Computed values

Within DFT (LDA), CrFeB8 [P2/m] (+2.4% biaxial strain in the (001) plane) (remark: doubtful: the average over energy may be far from the value at the Fermi level itself, and can even change the other way) is found to have a density of states within about 0.2 eV of the Fermi energy of 0.206 states/eV per atom.
VZn$_4$N$_4$ [P$\bar{4}$3m] (pressure: 2.5 GPa) was studied in DFT-PBEsol, where its density of states within about 0.2 eV of the Fermi energy equals 0.363 states/eV per atom, its spin polarization P close to the Fermi level equals 71.38 % and its highest spin magnetic moment among all atomic sites equals 0.851 μ_B.
Within DFT-r2SCAN, Si3GeTa2 [F222] is found to have a density of states within about 0.2 eV of the Fermi energy of 0.537 states/eV per atom.
AlCu$_4$Co$_3$ [P3m1] was studied in DFT-r2SCAN, where its density of states within about 0.2 eV of the Fermi energy equals 0.447 states/eV per atom, its spin polarization P close to the Fermi level equals -41.30 % and its highest spin magnetic moment among all atomic sites equals 2.002 μ_B.
Li [Im-3m] was studied in r2SCAN+D3(BJ), where its density of states within about 0.2 eV of the Fermi energy equals 0.435 states/eV per atom, its avg. Fermi velocity v$_F$ equals 9.265 10⁵ m/s, its G$_{Hill}$ equals 4.35 GPa, its polycrystalline Young's modulus (Hill) equals 11.81 GPa, its elastic modulus C$_{11}$ equals 15.06 GPa and its elastic modulus C$_{12}$ equals 13.39 GPa. Experimentally, Li (Im-3m) has a shear modulus of 4.2 GPa (β (bcc, A2)), a Young's modulus of 7.82 GPa (acoustic pulse-echo), a C11 of 13.36 GPa (single crystal, 300 K) and a C12 of 11.4 GPa (single crystal, 298 K, adiabatic).
WGeSi [I4mm] was studied in WC, where its density of states within about 0.2 eV of the Fermi energy equals 0.180 states/eV per atom and its avg. Fermi velocity v$_F$ equals 4.740 10⁵ m/s.
Al$_2$LaGe$_2$ [P$\bar{3}$m1] was studied in DFT-PBE, where its density of states within about 0.2 eV of the Fermi energy equals 0.367 states/eV per atom.
NiFe [Pm$\bar{3}$m] (constrained to the FePd lattice) was studied in DFT-PBEsol, where its density of states within about 0.2 eV of the Fermi energy equals 1.824 states/eV per atom, its avg. Fermi velocity v$_F$ equals 2.260 10⁵ m/s, its spin polarization P close to the Fermi level equals -80.74 % and its highest spin magnetic moment among all atomic sites equals 2.983 μ_B. In experiments on unstrained Fe0.5Ni0.5 (alloy, Fm-3m), the ordered moment is 2.6 μB (for Fe, neutron diffraction and magnetometry).